Compound	Space group	Method	Calculated band gap [eV]	observed
RbTe2O6	R-3m	DFT (r2SCAN)	1.09	-
HfNb4O8	P63/mmc	hybrid DFT (HSE06)	1.55	-
KTl2AlF6	Fm-3m	hybrid DFT (HSE06)	5.83	-
CsScO2	Cmce	r2SCAN+rVV10	3.99	-
LuWB4	Pbam	hybrid DFT (HSE06)	0.44	-
Cu3Hg2Ga3Ge4Te16	P2	hybrid DFT (HSE06)	0.73	-
Sr3LaCo2H12	Pn-3m	DFT (r2SCAN)	0.00	-
rock-salt scandium nitride	-	TASK	0.75	band gap = 0.9 eV
SrBiFeTiO6	Pc	hybrid DFT (HSE06)	3.54	-
InNbI3	P-1	hybrid DFT (HSE06)	0.75	-
YAlN2	P3121	hybrid DFT (HSE06)	4.46	-
Be4SnAs11	C2/m	hybrid DFT (HSE06)	0.49	-
Li2TeO4	P4122	DFT (r2SCAN)	3.26	-
TiBe2C2	P-3m1	DFT (r2SCAN)	0.00	-
Pb3BiNiNb3O13	P1	hybrid DFT (HSE06)	1.89	-
Zr2Nb3Co4CuSn5	I-4m2	DFT (r2SCAN)	0.49	-
KP3	R3	hybrid DFT (HSE06)	2.40	-
CH2B3N3	Pmm2	evGW0	6.84	-
Co20Zn3B6	Fm-3m	DFT (r2SCAN)	0.00	-
CaO2	Cmce	hybrid DFT (HSE06)	4.94	-
Ga3W2Mo2Se11	C2	DD-r2SCANH with spin-orbit coupling	1.70	-
YbFe2F6	P42/mnm	r2SCAN+U	0.00	-
Rb6PdGe4Cl24	Cm	hybrid DFT (HSE06)	2.63	-
W2ReC3	R32	DFT (r2SCAN)	0.00	-
BaZrN2	P4/nmm	hybrid DFT (HSE06)	2.07	band gap = 1.97 eV (polycrystal, optical absorption edge)
K2InAlSn4	Cc	hybrid DFT (HSE06)	0.95	-
Bi12WMo3Te2O36	P1	hybrid DFT (HSE06)	2.88	-
La4Sn3GeO14	R-3m	hybrid DFT (HSE06)	4.29	-
YZr4N6	Cmcm	DFT (r2SCAN)	0.00	-
TiW2O8	C2/c	r2SCANh	3.91	-
Pb5TeS4	I4/m	DFT (r2SCAN)	0.65	-
CsSbTeSe3	P-1	hybrid DFT (HSE06)	1.50	-